DFT results

Within DFT-PBEsol, BNbO<sub>4</sub> [I4<sub>1</sub>/amd] is found to have an average volume per atom of 8.8 Å³ per atom. Measurements on it find a volume of 8.81 Å³/atom (diffraction).
Ag<sub>3</sub>BO<sub>3</sub> [R-3c] (+1.5% (0001) biaxial strain, out-of-plane dimension fixed) was studied in DFT-PBE, where its energy difference ΔE with respect to the unstrained lattice equals 3.745 meV per atom and its mean in-plane stress (negative in compression) equals 2.996 GPa.
LaZnSbO [P4/nmm] was studied in r2SCAN0, where its calculated direct band gap equals 1.583 eV.
IrNiSi<sub>4</sub> [R-3m] was studied in MACE-MPA-0 (machine-learned potential), where its softest optical mode frequency at q = 0 (negative if unstable) equals 68.86 cm⁻¹.
Within DFT-r2SCAN, R8 Si [R-3] (-0.5% uniaxial strain along [0001]) (remark: without LO-TO splitting) is found to have a highest Γ-point phonon frequency of 480 cm⁻¹. Experiment gives unstrained Si (diamond, Fd-3m) a highest zone-centre phonon of 521 cm⁻¹ (Raman scattering).
HfZr<sub>2</sub>TiN<sub>4</sub> [P4mm] was studied in BLYP (remark: doubtful: it includes the strain energy of another functional's geometry), where its E<sub>f</sub> equals -1.65 eV atom⁻¹.
Within DFT-r2SCAN, NbMo [Pm-3m] is found to have a density of 9.397 g/cm³, a mean nearest-neighbor separation of 2.788 Å, a length of lattice vector a of 3.220 Å and a shortest Mo nearest-neighbor distance of 2.788 Å.
cubic AuCa2N [#225] (at 10 GPa) was studied in MACE-MPA-0 (machine-learned potential), where its average volume per atom equals 17.7 Å³ per atom. Measurements on AuCa2N (Cmcm) at ambient pressure find a volume of 19.89 Å³/atom (diffraction).
ScNbGa2Sb2 [Amm2] (+0.8% biaxial strain in the (001) plane) was studied in PET-MAD-S 1.6 (machine-learned potential), where its average volume per atom equals 20.1 Å³ per atom.
Within DFT-PBE, LuV<sub>2</sub>Fe<sub>10</sub> [Immm] is found to have a length of lattice vector a of 4.670 Å, a b-axis length of 8.366 Å and a c-axis lattice parameter of 8.447 Å.
MgNb<sub>3</sub> [Pm-3n] (+2% (001) biaxial strain, out-of-plane dimension fixed) was studied in DFT-PBEsol, where its mean nearest-neighbor separation equals 2.679 Å, its shortest Nb–X distance (X in the first shell) equals 2.574 Å and its maximum first-shell bond length around niobium equals 3.273 Å.
Sc2CaSnO6 [R3] was studied in DFT-PBE, where its E<sub>f</sub> equals -2.86 eV atom⁻¹.
Within DFT (LDA), Tl<sub>4</sub>SnS<sub>4</sub> [P-43m] is found to have an average volume per atom of 27.5 Å³ per atom. Experiment gives Tl4SnS4 (P21/c) a volume of 28.52 Å³/atom (293 K, diffraction).
Within DFT-PBE, GaInO3 [C2/m] (at 2 GPa) is found to have an average volume per atom of 12.0 Å³ per atom. Measurements on GaInO3 (P63/mmc) at ambient pressure find a volume of 11.42 Å³/atom (diffraction).
Fe3CoPd3 [Cm] was studied in PET-OMat-S (machine-learned potential), where its G<sub>H</sub> equals 46.05 GPa, its polycrystalline Young's modulus (Hill) equals 124.4 GPa, its Poisson's ratio from the Hill-averaged bulk and shear moduli equals 0.351, its polycrystalline longitudinal sound velocity equals 4.565 km s⁻¹, its transverse sound velocity v<sub>t</sub> of the polycrystalline aggregate equals 2.186 km s⁻¹ and its Debye characteristic temperature from elastic data equals 307.9 K.
hexagonal Na<sub>3</sub>P [P6<sub>3</sub>/mmc] was studied in PET-OMAD-S (machine-learned potential), where its average volume per atom equals 23.2 Å³ per atom. When Na3P (P63/mmc) is measured, the volume is 23.32 Å³/atom (165 K, diffraction).
CuAl<sub>4</sub> [Ccce] (under 7.5 GPa) was studied in DFT-r2SCAN, where its density of states N(E) averaged over approximately E<sub>F</sub> ± 0.2 eV equals 0.282 states/eV per atom.
Within DFT (LDA), SnCuO<sub>2</sub> [P4/nmm] is found to have a density of states N(E) averaged over approximately E<sub>F</sub> ± 0.2 eV of 0.382 states/eV per atom.
NbP [I4<sub>1</sub>md] was studied in DFT-PBE (remark: without LO-TO splitting), where its highest Γ-point phonon frequency equals 382 cm⁻¹. As measured, it has a highest zone-centre phonon of 391 cm⁻¹ (single crystal, Raman at room temperature).
Within DFT-PBEsol, Zr<sub>4</sub>NbN<sub>5</sub> [R-3m] is found to have a density of 7.606 g/cm³, a mean nearest-neighbor separation of 2.252 Å, a length of lattice vector a of 3.198 Å, a c-axis lattice parameter of 39.04 Å and an average Zr-site bond length (6 nearest neighbors) of 2.269 Å.
Fe2PtNi [Pmm2] was studied in DFT-PBEsol, where its length of lattice vector a equals 3.616 Å, its b-axis length equals 3.652 Å, its c-axis lattice parameter equals 11.03 Å, its density equals 12.50 g/cm³ and its mean nearest-neighbor separation equals 2.564 Å.
Within PBE+U, K<sub>4</sub>CaCo<sub>3</sub>F<sub>12</sub> [P-1] is found to have a largest local magnetic moment (spin contribution) of 2.790 μ_B.
Within DFT-PBEsol, La<sub>3</sub>LiAu<sub>2</sub>O<sub>6</sub> [C2/m] is found to have an E<sub>f</sub> of -2.43 eV atom⁻¹.
Cd3HgS4 [P3m1] was studied in DFT-PBEsol, where its electron band mass equals 0.07 m₀.